Simulation summary

PtNiGeSi (space group P2_1/m), ε_[100] = +1%, uniaxial by DFT (PBE) -> density of states within about 0.2 eV of the Fermi energy 0.366 states/eV per atom, energy difference ΔE with respect to the unstrained lattice 0.630 meV per atom, uniaxial stress (tension positive) 1.539 GPa
TaSi2 (space group Fddd) by DFT-LDA -> density of states within about 0.2 eV of the Fermi energy 0.269 states/eV per atom
ordered LiAgSnSb1.5As0.5 (space group Fmm2), -2.4% biaxial strain in (100), no Poisson relaxation by DFT (PBE) (remark: doubtful) -> density of states within about 0.2 eV of the Fermi energy 0.153 states/eV per atom
Pd2SnGe (space group Pmn21), -3% uniaxial strain along [100], other dimensions held by rVV10 -> density of states within about 0.2 eV of the Fermi energy 0.270 states/eV per atom, energy difference ΔE with respect to the unstrained lattice 6.546 meV per atom, uniaxial stress (tension positive) -3.637 GPa
Ca3Hf3Sn2C2 (space group P-4m2) by SCAN -> density of states within about 0.2 eV of the Fermi energy 0.513 states/eV per atom
ordered Sn0.75Si0.25 (space group P3m1), ε_[0001] = -1.5%, uniaxial by DFT (PBE) -> density of states within about 0.2 eV of the Fermi energy 0.085 states/eV per atom, energy difference ΔE with respect to the unstrained lattice 2.077 meV per atom, uniaxial stress (tension positive) -1.393 GPa
body-centered cubic Tl by rev-vdW-DF2 -> density of states within about 0.2 eV of the Fermi energy 0.492 states/eV per atom, Voigt–Reuss–Hill shear modulus 7.07 GPa, modulus of elasticity (Hill average) 19.69 GPa, single-crystal elastic constant C11 34.81 GPa, single-crystal elastic constant C12 28.31 GPa, single-crystal elastic constant C44 11.82 GPa; vs measured: C11 43 GPa (at 523 K, by inelastic neutron scattering), C12 39 GPa (at 523 K, by inelastic neutron scattering), C44 12 GPa (at 523 K, by inelastic neutron scattering); Tl (P63/mmc): Young's modulus 8.3 GPa; Tl (hexagonal, P63/mmc): shear modulus 2.8 GPa
CrSe (space group Fm-3m), at 3 GPa by r2SCAN meta-GGA -> density of states within about 0.2 eV of the Fermi energy 0.383 states/eV per atom, average v_F 6.858 10⁵ m/s, spin polarization near E_F 97.45 %, maximum local spin moment 3.821 μ_B; vs measured: CrSe (P63/mmc) at ambient pressure: ordered moment 2.9 μB (powder, for Cr, in the basal plane, neutron diffraction)